Computed values

HfTi3O8 [Amm2]
functional: r2SCAN meta-GGA
volume: 11.1 Å^3/atom

TiVO4 [Pc, No. 7]
functional: GGA-PBE
volume: 10.4 Å^3/atom

Sr4Hf4Pb4BiAs [P1, No. 1]
functional: GGA-PBE
volume: 29.6 Å^3/atom

LiAgH2F4 [P2/m, No. 10]
functional: SevenNet-l3i5 (machine-learned potential)
volume: 11.5 Å^3/atom

SnC3Si8 [Cm]
functional: GGA-PBE
volume: 17.2 Å^3/atom

Fe2SbAsS2 [Pc, No. 7]
functional: GGA-PBE
volume: 15.7 Å^3/atom

KRb3SeS4 [R3m, No. 160]
functional: GGA-PBE
volume: 34.4 Å^3/atom

GeSn3O8 [P3, No. 143]
functional: MACE-MPA-0+D3(BJ) (machine-learned potential)
volume: 22.5 Å^3/atom

Si7Ge [P-43m, No. 215]
functional: GFN1-xTB (tight binding)
volume: 22.3 Å^3/atom

Sc2InN3 [P2_1/m, No. 11]
functional: PET-OMat-S (machine-learned potential)
volume: 12.0 Å^3/atom

HfZr2N3 [I4/mmm]
functional: GGA-PBE
volume: 12.0 Å^3/atom

Hg4SeTe3 [Cm, No. 8]
functional: r2SCAN meta-GGA
volume: 34.1 Å^3/atom

FePt2Ag [C2/m, No. 12]
functional: EAM (force field)
volume: 14.2 Å^3/atom

MoV3O8 [Cm, No. 8]
functional: r2SCAN meta-GGA
volume: 11.8 Å^3/atom

Zr2NbN3 [P-3m1]
functional: GGA-PBEsol
volume: 11.3 Å^3/atom

RuNbO4 [Cmmm, No. 65]
functional: GGA-PBEsol
volume: 11.0 Å^3/atom

InGa2As3 [Imm2, No. 44]
functional: GGA-PBE
volume: 25.6 Å^3/atom

PtSeTe [P3m1]
functional: MACE-MPA-0 (machine-learned potential)
remark: doubtful: it relaxed to a cell whose proportions differ from the given one's by over 8%
volume: 23.9 Å^3/atom

Ba2TiNbO6 [P4/mmm, No. 123]
functional: MACE-MPA-0 (machine-learned potential)
volume: 13.8 Å^3/atom

Al4In2WO12 [P1, No. 1]
functional: r2SCAN meta-GGA
volume: 10.4 Å^3/atom

GeSb2Se4 [R3m, No. 160]
functional: rVV10
volume: 27.3 Å^3/atom

Bi2O2Se (bismuth oxyselenide) [I4/mmm, No. 139]
functional: SevenNet-l3i5 (machine-learned potential)
volume: 19.1 Å^3/atom
experimental value: volume = 18.49 Å³/atom (diffraction)

chalcopyrite cadmium tin arsenide [I-42d, No. 122]
functional: PET-OMAD-S (machine-learned potential)
volume: 28.0 Å^3/atom

TiSn3S4Se4 [R3m, No. 160]
functional: DFT-LDA
volume: 23.1 Å^3/atom

CaCdZn [Ima2, No. 46]
functional: GGA-PBE
volume: 24.0 Å^3/atom

InGaAl2O6 [R3, No. 146]
functional: SevenNet-l3i5+D3(BJ) (machine-learned potential)
volume: 9.8 Å^3/atom

Zn2SeTe [P-4m2, No. 115]
functional: GGA-PBEsol
volume: 25.1 Å^3/atom

PbCd2Zn3Se6 [Cm, No. 8]
functional: PET-MAD-S 1.6 (machine-learned potential)
volume: 26.1 Å^3/atom

Fe2SeTe [P-6m2]
functional: GGA-PBEsol
volume: 16.2 Å^3/atom

ScVSiGe [Pmc21]
functional: PET-OMAD-S (machine-learned potential)
volume: 15.5 Å^3/atom

In2GaAsSb2 [Imm2, No. 44]
functional: GGA-PBE
volume: 31.9 Å^3/atom

BiSb5Te9 [Cm, No. 8]
functional: PBE+D3(BJ)
volume: 31.9 Å^3/atom